{"compound": "wurtzite zinc selenide", "space_group": "P63mc", "method": "PBE+D3(BJ)", "Hill shear modulus [GPa]": 26.77, "Young's modulus (Voigt–Reuss–Hill average) [GPa]": 70.32, "stiffness matrix element C11 [GPa]": 101.0, "stiffness matrix element C12 [GPa]": 49.53, "stiffness matrix element C13 [GPa]": 35.53, "expt.": "ZnSe (F-43m): shear modulus 29.1 GPa, Young's modulus 70.97 GPa"}
{"compound": "cubic zirconium dioxide", "method": "rigid-ion Morse (force field)", "Hill shear modulus [GPa]": 161.8, "Young's modulus (Voigt–Reuss–Hill average) [GPa]": 412.1, "stiffness matrix element C11 [GPa]": 673.0, "stiffness matrix element C12 [GPa]": 118.1, "stiffness matrix element C44 [GPa]": 111.0, "expt.": "Young's modulus 210 GPa (cubic), C11 410 GPa (cubic, single crystal, Y2O3-stabilised, 4-20 wt% Y2O3), C12 110 GPa (cubic, single crystal, Y2O3-stabilised, 4-20 wt% Y2O3), C44 60 GPa (cubic, single crystal); ZrO2 (monoclinic, P21/c): shear modulus 96.3 GPa (polycrystal, 298 K)"}
{"compound": "ordered PbS0.75Se0.25", "space_group": "C2/m", "method": "SevenNet-l3i5 (machine-learned potential)", "Hill shear modulus [GPa]": 23.79, "Young's modulus (Voigt–Reuss–Hill average) [GPa]": 61.69, "Poisson's ratio ν_H in the Hill approximation": 0.296, "aggregate compressional wave velocity V_P [km/s]": 3.314, "polycrystalline transverse sound velocity [km/s]": 1.783, "Debye temperature derived from elastic moduli [K]": 195.5}
{"compound": "cubic aluminium fluoride", "method": "PET-MAD-S 1.6 (machine-learned potential)", "Hill shear modulus [GPa]": 76.85, "Young's modulus (Voigt–Reuss–Hill average) [GPa]": 192.4, "stiffness matrix element C11 [GPa]": 313.9, "stiffness matrix element C12 [GPa]": 36.88, "stiffness matrix element C44 [GPa]": 50.68, "Poisson's ratio ν_H in the Hill approximation": 0.252}
{"compound": "Ni5CuBi2", "space_group": "Amm2", "method": "MACE-MPA-0 (machine-learned potential)", "Hill shear modulus [GPa]": 21.60, "Young's modulus (Voigt–Reuss–Hill average) [GPa]": 60.43}
{"compound": "CaSc2Sn2", "space_group": "P4mm", "method": "PET-OMAD-S (machine-learned potential)", "Hill shear modulus [GPa]": 10.62, "Young's modulus (Voigt–Reuss–Hill average) [GPa]": 28.61, "stiffness matrix element C11 [GPa]": 60.41, "stiffness matrix element C12 [GPa]": 6.34, "stiffness matrix element C13 [GPa]": 26.52, "stiffness matrix element C33 [GPa]": 41.14}
{"compound": "cristobalite-type boron phosphate", "method": "PBEsol", "Hill shear modulus [GPa]": 59.34, "Young's modulus (Voigt–Reuss–Hill average) [GPa]": 131.6, "stiffness matrix element C11 [GPa]": 144.5, "stiffness matrix element C12 [GPa]": -38.82, "stiffness matrix element C13 [GPa]": 42.88}
{"compound": "MoCr3O8", "space_group": "P2/m", "method": "PET-OMat-S (machine-learned potential)", "Hill shear modulus [GPa]": 90.67, "Young's modulus (Voigt–Reuss–Hill average) [GPa]": 234.7, "Poisson's ratio ν_H in the Hill approximation": 0.294, "aggregate compressional wave velocity V_P [km/s]": 7.898, "polycrystalline transverse sound velocity [km/s]": 4.264, "Debye temperature derived from elastic moduli [K]": 646.2}
{"compound": "HfCo4Al8", "space_group": "I4/mmm", "method": "MACE-MPA-0 (machine-learned potential)", "Hill shear modulus [GPa]": 83.91, "Young's modulus (Voigt–Reuss–Hill average) [GPa]": 209.7, "stiffness matrix element C11 [GPa]": 298.3, "stiffness matrix element C12 [GPa]": 68.27, "stiffness matrix element C13 [GPa]": 57.07, "stiffness matrix element C33 [GPa]": 295.0}
{"compound": "La2CrNiO6", "space_group": "Fm-3m", "method": "MACE-MPA-0 (machine-learned potential)", "Hill shear modulus [GPa]": 73.07, "Young's modulus (Voigt–Reuss–Hill average) [GPa]": 194.4, "stiffness matrix element C11 [GPa]": 274.1, "stiffness matrix element C12 [GPa]": 149.2, "stiffness matrix element C44 [GPa]": 81.11, "Poisson's ratio ν_H in the Hill approximation": 0.330}
{"compound": "ordered KBeAs0.5P0.5", "space_group": "P-6m2", "method": "PET-OMAD-S (machine-learned potential)", "Hill shear modulus [GPa]": 35.00, "Young's modulus (Voigt–Reuss–Hill average) [GPa]": 82.46, "stiffness matrix element C11 [GPa]": 127.7, "stiffness matrix element C12 [GPa]": 24.70, "stiffness matrix element C13 [GPa]": 8.57, "stiffness matrix element C33 [GPa]": 67.92}
{"compound": "ordered ZnSe0.5Te0.5", "space_group": "P3m1", "method": "MACE-MPA-0 (machine-learned potential)", "Hill shear modulus [GPa]": 21.70, "Young's modulus (Voigt–Reuss–Hill average) [GPa]": 56.68, "stiffness matrix element C11 [GPa]": 79.69, "stiffness matrix element C12 [GPa]": 38.82, "stiffness matrix element C13 [GPa]": 26.37, "stiffness matrix element C33 [GPa]": 95.39}
{"compound": "NbMoN2", "space_group": "P-6m2", "method": "SevenNet-0 (machine-learned potential)", "Hill shear modulus [GPa]": 70.48, "Young's modulus (Voigt–Reuss–Hill average) [GPa]": 196.4, "stiffness matrix element C11 [GPa]": 374.7, "stiffness matrix element C12 [GPa]": 257.4, "stiffness matrix element C13 [GPa]": 235.3, "stiffness matrix element C33 [GPa]": 592.9}
{"compound": "Hg3Bi2", "space_group": "P-3m1", "method": "PET-OMAD-S (machine-learned potential)", "remark": "doubtful: it relaxed to a cell whose proportions differ from the given one's by over 8%", "Hill shear modulus [GPa]": 5.16, "Young's modulus (Voigt–Reuss–Hill average) [GPa]": 14.71, "stiffness matrix element C11 [GPa]": 43.47, "stiffness matrix element C12 [GPa]": 35.18, "stiffness matrix element C13 [GPa]": 30.97, "stiffness matrix element C33 [GPa]": 31.43}
{"compound": "Be2YNbSi2", "space_group": "P-3m1", "method": "MACE-MPA-0 (machine-learned potential)", "Hill shear modulus [GPa]": 110.3, "Young's modulus (Voigt–Reuss–Hill average) [GPa]": 255.9, "stiffness matrix element C11 [GPa]": 271.1, "stiffness matrix element C12 [GPa]": 55.03, "stiffness matrix element C13 [GPa]": 68.89, "stiffness matrix element C33 [GPa]": 206.7}
{"compound": "CsHgSb", "space_group": "P63/mmc", "method": "PBE", "Hill shear modulus [GPa]": 10.90, "Young's modulus (Voigt–Reuss–Hill average) [GPa]": 27.51, "stiffness matrix element C11 [GPa]": 48.87, "stiffness matrix element C12 [GPa]": 22.24, "stiffness matrix element C13 [GPa]": 6.16, "stiffness matrix element C33 [GPa]": 24.21}
{"compound": "Ag2CeAs2", "space_group": "P-3m1", "method": "PET-OMat-S (machine-learned potential)", "Hill shear modulus [GPa]": 31.68, "Young's modulus (Voigt–Reuss–Hill average) [GPa]": 83.34, "stiffness matrix element C11 [GPa]": 133.7, "stiffness matrix element C12 [GPa]": 47.36, "stiffness matrix element C13 [GPa]": 51.10, "stiffness matrix element C33 [GPa]": 111.9}
{"compound": "manganese(II) sulfide (MnS)", "space_group": "Cmc21", "method": "PBEsol", "Hill shear modulus [GPa]": 13.74, "Young's modulus (Voigt–Reuss–Hill average) [GPa]": 38.12, "largest local magnetic moment (spin contribution) [μB]": 3.659, "Poisson's ratio ν_H in the Hill approximation": 0.387, "aggregate compressional wave velocity V_P [km/s]": 4.462, "polycrystalline transverse sound velocity [km/s]": 1.917, "expt.": "MnS (Fm-3m): ordered moment 4.54 μB (powder, for Mn, 4.2 K, neutron diffraction)"}
{"compound": "cubic rubidium hexabromostannate", "method": "PBE", "Hill shear modulus [GPa]": 5.04, "Young's modulus (Voigt–Reuss–Hill average) [GPa]": 12.89, "stiffness matrix element C11 [GPa]": 14.43, "stiffness matrix element C12 [GPa]": 7.35, "stiffness matrix element C44 [GPa]": 6.38, "expt.": "C11 19 GPa (Brillouin scattering / ultrasonics), C12 10.4 GPa (Brillouin scattering / ultrasonics), C44 8.4 GPa (Brillouin scattering / ultrasonics)"}
{"compound": "HfCoSi2", "space_group": "Pmma", "method": "SevenNet-l3i5 (machine-learned potential)", "Hill shear modulus [GPa]": 62.63, "Young's modulus (Voigt–Reuss–Hill average) [GPa]": 164.8, "Poisson's ratio ν_H in the Hill approximation": 0.316, "aggregate compressional wave velocity V_P [km/s]": 5.361, "polycrystalline transverse sound velocity [km/s]": 2.782, "Debye temperature derived from elastic moduli [K]": 375.4}
{"compound": "K4ZnSbAs", "space_group": "R3m", "method": "PET-OMAD-S (machine-learned potential)", "Hill shear modulus [GPa]": 4.65, "Young's modulus (Voigt–Reuss–Hill average) [GPa]": 12.54, "stiffness matrix element C11 [GPa]": 23.57, "stiffness matrix element C12 [GPa]": 8.95, "stiffness matrix element C13 [GPa]": 6.73, "stiffness matrix element C33 [GPa]": 33.47}
{"compound": "YMo4N5", "space_group": "P4/mmm", "method": "PET-OMAD-S (machine-learned potential)", "Hill shear modulus [GPa]": 25.59, "Young's modulus (Voigt–Reuss–Hill average) [GPa]": 71.94, "stiffness matrix element C11 [GPa]": 132.2, "stiffness matrix element C12 [GPa]": 121.3, "stiffness matrix element C13 [GPa]": 106.6, "stiffness matrix element C33 [GPa]": 232.1}
{"compound": "aluminum nitride (AlN)", "method": "PBE+D3", "Hill shear modulus [GPa]": 122.6, "Young's modulus (Voigt–Reuss–Hill average) [GPa]": 305.4, "stiffness matrix element C11 [GPa]": 383.6, "stiffness matrix element C12 [GPa]": 133.8, "stiffness matrix element C13 [GPa]": 102.7, "expt.": "shear modulus 128 GPa (isotropic average), Young's modulus 340 GPa, C11 410 GPa (wurtzite, 300 K), C12 149 GPa, C13 100 GPa (wurtzite, 300 K)"}
{"compound": "silicon carbide (SiC)", "space_group": "Imm2", "method": "SevenNet-0 (machine-learned potential)", "Hill shear modulus [GPa]": 88.01, "Young's modulus (Voigt–Reuss–Hill average) [GPa]": 220.4, "Poisson's ratio ν_H in the Hill approximation": 0.252, "aggregate compressional wave velocity V_P [km/s]": 9.153, "polycrystalline transverse sound velocity [km/s]": 5.269, "Debye temperature derived from elastic moduli [K]": 795.5, "expt.": "SiC (3C, F-43m): Debye temperature 1200 K (quoted as acoustic-phonon Debye temperature, approximate); SiC (4H, P63mc): Poisson's ratio 0.14 (single crystal, 298 K); SiC (phase not stated): shear modulus 168.3 GPa (298 K, sample density 3.128 g/cm3), Young's modulus 470 GPa (whisker), longitudinal speed of sound 12200 m/s (ceramic, ultrasonic pulse-echo), transverse speed of sound 7.2 km/s (ceramic, armour-grade tile, density 3.155 g/cm3, ultrasonic)"}
{"compound": "cubic zirconium carbide", "method": "PET-MAD-S 1.6 (machine-learned potential)", "Hill shear modulus [GPa]": 155.4, "Young's modulus (Voigt–Reuss–Hill average) [GPa]": 374.0, "stiffness matrix element C11 [GPa]": 450.6, "stiffness matrix element C12 [GPa]": 90.10, "stiffness matrix element C44 [GPa]": 140.7, "Poisson's ratio ν_H in the Hill approximation": 0.203, "expt.": "shear modulus 162 GPa, Young's modulus 400 GPa (ceramic, typical value), C11 472 GPa (single crystal, 298 K, carbon-deficient, ZrC0.89 to ZrC0.94), C12 98.7 GPa (cubic, single crystal, 298 K), C44 159.3 GPa (cubic, single crystal, 298 K), Poisson's ratio 0.196 (cubic, polycrystal, 293 K)"}
{"compound": "Zr6CN5", "space_group": "C2/m", "method": "PET-OMAD-S (machine-learned potential)", "Hill shear modulus [GPa]": 138.3, "Young's modulus (Voigt–Reuss–Hill average) [GPa]": 346.8, "Poisson's ratio ν_H in the Hill approximation": 0.253, "aggregate compressional wave velocity V_P [km/s]": 7.577, "polycrystalline transverse sound velocity [km/s]": 4.355, "Debye temperature derived from elastic moduli [K]": 630.0}
{"compound": "rutile germania", "method": "AM05", "Hill shear modulus [GPa]": 111.0, "Young's modulus (Voigt–Reuss–Hill average) [GPa]": 283.0, "stiffness matrix element C11 [GPa]": 244.3, "stiffness matrix element C12 [GPa]": 174.6, "stiffness matrix element C13 [GPa]": 155.7, "expt.": "shear modulus 150.8 GPa (rutile structure, 298 K, isotropic average), Young's modulus 378 GPa (tetragonal, isotropic average), C11 337.2 GPa (rutile structure, 298 K), C12 188.2 GPa (rutile structure, 298 K), C13 187.4 GPa (rutile structure, 298 K)"}
{"compound": "Cu2ZnSnO4", "space_group": "P-3m1", "method": "SevenNet-l3i5 (machine-learned potential)", "Hill shear modulus [GPa]": 22.66, "Young's modulus (Voigt–Reuss–Hill average) [GPa]": 63.60, "stiffness matrix element C11 [GPa]": 126.9, "stiffness matrix element C12 [GPa]": 77.71, "stiffness matrix element C13 [GPa]": 92.69, "stiffness matrix element C33 [GPa]": 276.8}
{"compound": "MoSiAs", "space_group": "P4/nmm", "method": "MACE-MPA-0 (machine-learned potential)", "Hill shear modulus [GPa]": 82.38, "Young's modulus (Voigt–Reuss–Hill average) [GPa]": 215.5, "stiffness matrix element C11 [GPa]": 247.2, "stiffness matrix element C12 [GPa]": 170.4, "stiffness matrix element C13 [GPa]": 131.8, "stiffness matrix element C33 [GPa]": 325.9}
{"compound": "Hf4CP3", "space_group": "Pmmm", "method": "MACE-MPA-0 (machine-learned potential)", "Hill shear modulus [GPa]": 92.55, "Young's modulus (Voigt–Reuss–Hill average) [GPa]": 230.2}
{"compound": "Ge5C3", "space_group": "P-43m", "method": "GFN1-xTB (tight binding)", "Hill shear modulus [GPa]": 68.16, "Young's modulus (Voigt–Reuss–Hill average) [GPa]": 172.1, "stiffness matrix element C11 [GPa]": 193.2, "stiffness matrix element C12 [GPa]": 84.38, "stiffness matrix element C44 [GPa]": 79.24, "Poisson's ratio ν_H in the Hill approximation": 0.262}
{"compound": "ordered Si0.5Ge0.5O2", "space_group": "Cmmm", "method": "PBEsol", "Hill shear modulus [GPa]": 166.6, "Young's modulus (Voigt–Reuss–Hill average) [GPa]": 414.3}